First-principles data

## w-BN (P63mc)
LDA results
remark: without LO-TO splitting
highest optical phonon frequency at Γ: 1134 cm⁻¹
experiment: BN (hexagonal, AA' stacking, P63/mmc): highest zone-centre phonon = 1367 cm⁻¹ (infrared spectroscopy)